Na3InP2 (Ibam, orthorhombic) (-3% biaxial strain in the (001) plane) was studied in DFT (LDA), where its calculated minimum direct band gap equals 0.718 eV. Experiment gives unstrained Na3InP2 (P21/c) a band gap of 1.37 eV (powder, UV-Vis reflectance).
In2Ga6Se7S (P3m1, trigonal) was studied in CAM-B3LYP, where its calculated minimum direct band gap equals 3.969 eV.
aluminum arsenate (F-43m, cubic) was studied in HISS, where its calculated minimum direct band gap equals 7.322 eV.
Within PBEsol+D4, rubidium dibromoiodide (R-3m, rhombohedral) (on the lattice of CsIBr2) is found to have a calculated minimum direct band gap of 2.054 eV.
Within mBJ, anatase-type zirconium dioxide (-1.2% biaxial strain in the (110) plane) is found to have a calculated minimum direct band gap of 5.031 eV. As measured, unstrained ZrO2 (monoclinic, P21/c) has a smallest direct gap of 5.3 eV (electron energy loss spectroscopy).
Within DFT-PBEsol, Sr4CdHgAs4 (Cm) (-1% biaxial strain in the (001) plane) is found to have a calculated minimum direct band gap of 0.272 eV.
B4 magnesium selenide (+2.4% biaxial strain in the (10-10) plane, other dimensions held) was studied in DFT-HSE06, where its calculated minimum direct band gap equals 3.436 eV. In experiments on unstrained MgSe (zinc blende, F-43m), the band gap is 4.05 eV (300 K).
Be2PN3 (Cmc2_1, orthorhombic) (+1.5% uniaxial strain along [001]) was studied in HISS, where its calculated minimum direct band gap equals 7.221 eV.
Sc2InAlN4 (Pm, monoclinic) (+1.5% biaxial strain in the (010) plane) was studied in DFT (LDA), where its calculated minimum direct band gap equals 1.949 eV.
Within DFT-HSE06, zinc hexafluorozirconate (R-3, rhombohedral) is found to have a calculated minimum direct band gap of 8.857 eV.
silicon (C2/m, monoclinic) was studied in AM05, where its calculated minimum direct band gap equals 0.461 eV. As measured, Si (diamond, Fd-3m) has a smallest direct gap of 3.4 eV (approximate).
MgCd2O3 (P-3m1, trigonal) was studied in DFT-HSE06, where its calculated minimum direct band gap equals 2.071 eV.
Within WC, Ti3Pt3Pb2Si (P3m1, trigonal) (on the lattice of Ti3Pt3Ge2Si) is found to have a calculated minimum direct band gap of 1.254 eV.
KCaI2Br (P1, triclinic) (+2% biaxial strain in the (001) plane) was studied in GW (G₀W₀@r2SCAN), where its calculated minimum direct band gap equals 6.350 eV.
RbCd4P2As (P4/mmm, tetragonal) was studied in MS1, where its calculated minimum direct band gap equals 0.646 eV.
wolframite indium tantalate (-1% uniaxial strain along [010]) was studied in DFT (LDA), where its calculated minimum direct band gap equals 3.731 eV.
corundum-type gallium(III) oxide (+3% biaxial strain in the (10-10) plane) was studied in WC, where its calculated minimum direct band gap equals 2.386 eV. As measured, unstrained Ga2O3 (corundum, R-3c) has a smallest direct gap of 5.32 eV.
Within DFT-HSE06, MgPbS2 (P6_3mc, hexagonal) is found to have a calculated minimum direct band gap of 2.993 eV.
K2Ca2BiAs (P4mm, tetragonal) was studied in DFT-HSE06, where its calculated minimum direct band gap equals 1.677 eV.
sodium metaborate (Cmc2_1, orthorhombic) (-3% uniaxial strain along [010]) was studied in DFT-HSE06, where its calculated minimum direct band gap equals 5.794 eV, its E(ε) − E(0) equals 2.142 meV per atom and its σ (uniaxial, tension positive) equals -1.623 GPa.
Within r2SCAN+D4, AuGaS2 (I-42d, tetragonal) is found to have a calculated minimum direct band gap of 0.408 eV.
Within HSE03, Ge4S3Te (C2/m, monoclinic) is found to have a calculated minimum direct band gap of 0.376 eV.
yttrium nitride (P6_3/mmc, hexagonal) was studied in DFT (LDA), where its calculated minimum direct band gap equals 0.884 eV. In experiments on YN (Fm-3m), the smallest direct gap is 1.45 eV (powder, optical absorption edge).
Within DFT-PBEsol, NaBaAs (P4/nmm) is found to have a calculated minimum direct band gap of 0.432 eV.
Within DFT-HSE06, Sr2Hf3O8 (C2/m) is found to have a calculated minimum direct band gap of 6.154 eV.
Within evGW@r2SCAN, BaTiAs2O8 (C2/m, monoclinic) is found to have a calculated minimum direct band gap of 6.519 eV.
Within vdW-DF3-opt2, Al2PSb (Pmn2_1, orthorhombic) (on the lattice of Ga2PSb) is found to have a calculated minimum direct band gap of 0.506 eV.
Within revPBE0, two-layer pseudowollastonite (calcium metasilicate) is found to have a calculated minimum direct band gap of 7.497 eV.
Pb3SnS4 (C2/m) (+1.5% biaxial strain in the (001) plane, other dimensions held) was studied in HSE03, where its calculated minimum direct band gap equals 0.523 eV.
Within CAM-B3LYP, MgAg2SnSe4 (I-42m, tetragonal) is found to have a calculated minimum direct band gap of 3.585 eV.
Within DFT-HSE06, zirconium disulfide (Fd-3m, cubic) is found to have a calculated minimum direct band gap of 1.255 eV.
Within DD-r2SCANH, ScSiTe3 (P-31m, trigonal) is found to have a calculated minimum direct band gap of 1.750 eV.